- TaAg2In (space group F-43m): DFT-LDA volume per atom 17.4 Å³ per atom
- orthorhombic Ta2NbHfN4 (space group No. 25): r2SCAN+SOC volume per atom 11.0 Å³ per atom
- NbRh5 (space group Cmmm): HSE06 hybrid DFT volume per atom 14.0 Å³ per atom
- orthorhombic Rb2Ag2TiSe4 (space group No. 21): rMS-RPBEl volume per atom 31.2 Å³ per atom
- orthorhombic InAl3P3As (space group No. 25), (001) in-plane biaxial strain of -0.75%: TM volume per atom 21.9 Å³ per atom
- hexagonal Ti5CN4 (space group No. 187): DFT (PBEsol) volume per atom 9.7 Å³ per atom
- orthorhombic NiCu3 (space group No. 47): r2SCAN meta-GGA volume per atom 11.1 Å³ per atom
- trigonal Cd2Hg4STe5 (space group No. 156): Stillinger-Weber (force field) volume per atom 32.1 Å³ per atom
- CrNi3Zn2 (space group P4/mmm): PET-OMat-S (machine-learned potential) volume per atom 11.7 Å³ per atom
- rhombohedral Ba3Ca3Bi2SbH3 (space group No. 155): DFT (PBEsol) volume per atom 27.9 Å³ per atom
- tetragonal silver indium sulfide, (001) in-plane biaxial strain of -3%: PET-OMat-S (machine-learned potential) volume per atom 24.8 Å³ per atom [experiment: unstrained AgInS2 (I-42d): volume = 24.16 Å³/atom (diffraction)]
- tetragonal MgRh2PtB (space group No. 123): AM05 volume per atom 13.6 Å³ per atom